trigonal MgZn5Se4Te2 [P31m] by r²SCAN+D3(BJ) → formation energy -0.82 eV/atom
orthorhombic LaOsSi3 [Fmm2] by HSE03 → density of states within about 0.4 eV of the Fermi level 0.303 states/eV per atom
cubic Ti3SiC [Pm-3m] by GGA-PBEsol → volume 13.6 Å³/atom
tetragonal GaB4As4Sb [I-4] by LDA → hole mass (harmonic mean over directions) 0.264 m_e
orthorhombic Cs2PdS2 [Immm] by PET-OMAD-S (machine-learned potential) → volume 27.9 Å³/atom
Al4S4TeSe [Cm], -3% biaxial strain in the (100) plane by rVV10 → energy relative to the unstrained cell 18.63 meV/atom, mean in-plane stress, positive in tension -4.344 GPa
monoclinic strontium dialuminate [C2/c], uniaxially strained by +2% along [010], zero transverse strain by r²SCAN → energy relative to the unstrained cell 3.274 meV/atom, uniaxial stress, positive in tension 3.987 GPa
tetragonal ZrNi6Al [P4/mmm], at 8 GPa by r²SCAN → change in volume -3.707 %
tetragonal Cu2CdSnTe4 [I-42m], uniaxial [001] strain of -1.6% by HSE → volume 30.4 Å³/atom
orthorhombic zinc metagermanate [Pmma] by r²SCAN+rVV10 (remark: doubtful: two programs disagree under rVV10) → lattice constant a 8.100 Å, lattice constant c 4.743 Å
Sc2RuIr [P4/mmm] by GGA-PBEsol → longitudinal speed of sound in a polycrystal 5.281 km/s, transverse speed of sound in a polycrystal 2.816 km/s, elastic Debye temperature 371.5 K
tetragonal NbPd2Al [P4/mmm] by HSE → lowest optical phonon at the zone centre (negative if imaginary) 114.3 cm⁻¹
rhombohedral Zn6HgSe3Te4 [R3m], using the Cd6HgSe3Te4 cell parameters by HSE → calculated band gap 0.31 eV
SrPdF6 [Fm-3m] by HSE → formation energy -2.42 eV/atom
tetragonal dicobalt boride [I4/mcm] by LDA → density of states within about 0.4 eV of the Fermi level 1.151 states/eV per atom, spin polarisation near the Fermi level -37.51 %, largest spin moment on one atom 0.725 μB [experimental value: ordered moment = 0.8 μB (tetragonal CuAl2-type, for Co)]
tetragonal silver cadmium iodide [P-42m] by GFN1-xTB (tight binding) → bulk modulus 13 GPa
orthorhombic aluminum tetraoxycarbide [Cmc21] by SevenNet-0+D3(BJ) (machine-learned potential) → formation energy -2.35 eV/atom [experimental value: formation enthalpy = -2303 kJ/mol (powder, 298.15 K, vapour pressure measurements)]
GdTeSe2O [P4/nmm], on the lattice of LaTeSe2O by r²SCAN (remark: without LO-TO splitting) → highest zone-center phonon 435 cm-1
rhombohedral In6WO12 [R-3], uniaxial [0001] strain of -1.2% by GGA-PBEsol → calculated band gap 2.09 eV
rhombohedral Pb4MgS4Se [R-3m] by OFR2 → calculated band gap 0.30 eV
B-V2O5 [C2/c] by HSE → mean distance from V to its 6 nearest neighbours 1.911 Å
rhombohedral Si5C3 [R3m], uniaxial [0001] strain of -2% by rMS-RPBEl → density of states within about 0.2 eV of the Fermi level 0.144 states/eV per atom
AlGaN2 [Pmn21] by LC-ωPBE → calculated smallest direct gap 9.845 eV
trigonal Al6P5As [P3m1], at 0.5 GPa by HSE → calculated smallest direct gap 3.026 eV
tetragonal Pt4GaSi [P4/mmm] by GGA-PBEsol → lowest optical phonon at the zone centre (negative if imaginary) 94.40 cm⁻¹, resistivity from phonons at 300 K (in the basal plane) 3.005 μΩ cm, resistivity from phonons at 300 K (along c) 2.890 μΩ cm, electron-phonon coupling constant λ 0.098, electrons' mean free path at 300 K 61.05 nm
hexagonal TiVB4 [P6/mmm], superlattice with a 1 + 1 repeat by GGA-PBEsol (remark: doubtful: two programs disagree under PBEsol) → resistivity at 300 K 7.4 μΩ cm
monoclinic PbCO2Cl [C2/m], ε_biax = -1% in the (010) plane by GGA-PBEsol → energy relative to the unstrained cell 0.947 meV/atom, mean in-plane stress, positive in tension -0.970 GPa
orthorhombic HfSi3CGe3 [Pmm2] by HSEsol → lowest optical phonon at the zone centre (negative if imaginary) 22.11 cm⁻¹
La2SSe2 [Immm] by GGA-PBEsol (remark: doubtful) → hole mass (harmonic mean over directions) 0.483 m_e
orthorhombic InCuHfSe3 [Cmcm] by optB88-vdW (remark: doubtful) → electron effective mass 0.46 m_e
hexagonal PdAl2 [P-62m] by optPBE-vdW → formation energy -0.57 eV/atom
cubic V3W5 [Im-3m] by HSE → density of states within about 0.2 eV of the Fermi level 0.377 states/eV per atom